First-principles data

Compound, Symmetry, System, Functional, Remark, Result, lab value
rock-salt CaS, Fm-3m, -2% uniaxial strain along [001], r2SCAN+rVV10, -, volume 22.6 Å3/atom, unstrained CaS (Fm-3m): volume = 23.03 Å³/atom (diffraction)
tetragonal copper arsenide (Cu2As), "P4/nmm, No. 129", -, PET-OMAD-S (machine-learned potential), without LO-TO splitting, highest optical phonon frequency at Γ 234 cm^-1, -
fluorite-type lutetium dihydride, "Fm-3m, No. 225", +1.5% equibiaxial strain in (001), GGA-PBEsol, -, volume 10.3 Å3/atom, unstrained LuH2 (Fm-3m): volume = 10.62 Å³/atom (diffraction)
CdO, Fm-3m, -, GGA-PBEsol, -, polycrystalline shear modulus in the Voigt-Reuss-Hill approximation 49.12 GPa; Hill-averaged Young's modulus 132.5 GPa; C11 217.6 GPa; C12 110.5 GPa; C44 46.40 GPa; Poisson's ratio νH in the Hill approximation 0.349, -
alpha-quartz SiO2, P3121, +0.5% biaxial strain in the (0001) plane, WC, -, volume 12.4 Å3/atom, unstrained SiO2 (P3221): volume = 12.56 Å³/atom (diffraction)
tetragonal tin antimonide (SnSb), "I4mm, No. 107", -, GGA-PBEsol, -, phonon-induced electrical resistivity parallel to the basal plane at 300 K 8.320 micro-ohm cm; c-axis electron-phonon resistivity at 300 K 58.09 micro-ohm cm; electron-phonon coupling strength λ 0.501; electronic mean free path at T = 300 K 11.46 nm, "SnSb (phase not stated): resistivity = 28.4 μΩ cm (298 K); SnSb (alloy, R-3m): resistivity = 28 μΩ cm (295 K, four-probe), electron–phonon coupling constant = 0.52 (by McMillan's formula, inverted McMillan formula)"
antifluorite potassium selenide, "Fm-3m, No. 225", at 4 gigapascals, PET-OMAD-S+D3(BJ) (machine-learned potential), -, mean phonon thermal conductivity κph at a temperature of 300 K 5.043 W/mK; directionally averaged lattice thermal conductivity at 300 K without isotope scattering 5.115 W/mK, -
chalcopyrite AgAlSe2, I-42d, -, PET-OMAD-S (machine-learned potential), -, polycrystalline shear modulus in the Voigt-Reuss-Hill approximation 13.85 GPa; Hill-averaged Young's modulus 38.54 GPa; C11 74.81 GPa; C12 54.96 GPa; C13 51.35 GPa; C33 69.15 GPa, -